How well do first-principles methods describe metanatrolite (Na2Al2Si3O10) (C2)?

### Volume
| source | value | notes |
|---|---|---|
| DFT (r2SCAN) | 12.48 Å³/atom | calculated |
| expt. | 12.96 Å³/atom | diffraction |